| compound | space group | theory | remark | result | experiment |
|---|---|---|---|---|---|
| barium tantalum titanium oxide (Ba3TaTi2O9) | P4/mmm | SevenNet-l3i5 (machine-learned potential) | - | elastic stiffness c44 89.86 GPa; ν (Hill average) 0.244; longitudinal wave speed c_L in a polycrystal 6.089 km s⁻¹; polycrystalline shear wave velocity 3.543 km s⁻¹; Θ_D (elastic) 490.3 K | - |
| BaCaF2Cl2 | R3m | SevenNet-l3i5 (machine-learned potential) | - | elastic stiffness c44 10.84 GPa | - |
| face-centered cubic titanium | - | RPBE | - | elastic stiffness c44 58.67 GPa; ν (Hill average) 0.336; longitudinal wave speed c_L in a polycrystal 5.832 km s⁻¹; polycrystalline shear wave velocity 2.898 km s⁻¹; Θ_D (elastic) 370.0 K | Ti (P63/mmc): Poisson's ratio = 0.32 (polycrystal, 295 K), transverse speed of sound = 3000 m/s (mean value); Ti (hcp, P63/mmc): Debye temperature = 420 K (determined near 4 K); Ti (phase not stated): longitudinal speed of sound = 6070 m/s (polycrystal, 293 K, isotropic, unbounded solid) |
| TiMo3 | R-3m | EAM (force field) | - | elastic stiffness c44 98.61 GPa; ν (Hill average) 0.295; longitudinal wave speed c_L in a polycrystal 6.324 km s⁻¹; polycrystalline shear wave velocity 3.412 km s⁻¹; Θ_D (elastic) 450.0 K | - |
| Ni-Cu-Al compound NiCu2Al | R3m | EAM (force field) | doubtful: it relaxed to a cell whose proportions differ from the given one's by over 8% | elastic stiffness c44 21.99 GPa; ν (Hill average) 0.344; longitudinal wave speed c_L in a polycrystal 4.050 km s⁻¹; polycrystalline shear wave velocity 1.977 km s⁻¹; Θ_D (elastic) 282.9 K | - |
| potassium tin tungsten oxide (K2SnWO6) | P4/mmm | PET-OMat-S (machine-learned potential) | - | elastic stiffness c44 76.86 GPa; ν (Hill average) 0.224; longitudinal wave speed c_L in a polycrystal 6.630 km s⁻¹; polycrystalline shear wave velocity 3.956 km s⁻¹; Θ_D (elastic) 548.0 K | - |
| Fe-Co-Ni compound FeCoNi | P3m1 | MACE-MPA-0 (machine-learned potential) | - | elastic stiffness c44 60.48 GPa | - |
| In2NAs | P-4m2 | PET-OMAD-S (machine-learned potential) | - | elastic stiffness c44 37.43 GPa; ν (Hill average) 0.310; calculated Vickers hardness (empirical relation) 5.446 GPa; longitudinal wave speed c_L in a polycrystal 4.590 km s⁻¹; polycrystalline shear wave velocity 2.406 km s⁻¹; Θ_D (elastic) 289.4 K | - |
| indium aluminum arsenide (In2AlAs3) | I-4m2 | PBE | - | elastic stiffness c44 37.55 GPa | - |
| InScAl2N4 | R-3m | PET-OMat-S (machine-learned potential) | - | elastic stiffness c44 123.1 GPa | - |
| magnesium hafnate | R-3 | MACE-MPA-0 (machine-learned potential) | - | elastic stiffness c44 65.53 GPa; ν (Hill average) 0.281; longitudinal wave speed c_L in a polycrystal 5.850 km s⁻¹; polycrystalline shear wave velocity 3.230 km s⁻¹; Θ_D (elastic) 470.6 K | - |
| ZnPbSTe | R3m | LDA | doubtful: it relaxed to a cell whose proportions differ from the given one's by over 8% | elastic stiffness c44 28.48 GPa; ν (Hill average) 0.342; longitudinal wave speed c_L in a polycrystal 3.570 km s⁻¹; polycrystalline shear wave velocity 1.750 km s⁻¹; Θ_D (elastic) 203.9 K | - |
| 1T-hafnium disulfide | P-3m1 | SevenNet-l3i5+D3(BJ) (machine-learned potential) | - | elastic stiffness c44 16.31 GPa; ν (Hill average) 0.236 | - |
| BaSrAsI | R3m | PET-OMAD-S (machine-learned potential) | - | elastic stiffness c44 15.37 GPa; ν (Hill average) 0.261; longitudinal wave speed c_L in a polycrystal 3.052 km s⁻¹; polycrystalline shear wave velocity 1.737 km s⁻¹; Θ_D (elastic) 171.8 K | - |
| Li-Ag-Sn compound Li2AgSn | Fm-3m | LDA | - | elastic stiffness c44 57.98 GPa; ν (Hill average) 0.297 | - |
| Al3NPSb | P3m1 | PET-MAD-S 1.6 (machine-learned potential) | - | elastic stiffness c44 32.33 GPa; ν (Hill average) 0.350; longitudinal wave speed c_L in a polycrystal 5.675 km s⁻¹; polycrystalline shear wave velocity 2.724 km s⁻¹; Θ_D (elastic) 340.6 K | - |